Simulation summary

We ran LDA+SOC on 3R-MoS2 (R3m) (+2% uniaxial strain along [1-100]) and found that its V/N is 17.1 Å³ per atom. In experiments on unstrained MoS2 (R3m), the volume is 17.68 Å³/atom (diffraction). When CGe9Sn2 (P3m1) is calculated with r2SCAN, the V/N is 23.0 Å³ per atom.